## LiBiO2 (space group P4mm)
optB86b-vdW results
V/N: 14.1 Å^3/atom
measured: LiBiO2 (Ibam): volume 14.51 Å³/atom (diffraction)

## CsLaYCl7 (space group Cmcm)
r²SCAN+rVV10 results
V/N: 28.5 Å^3/atom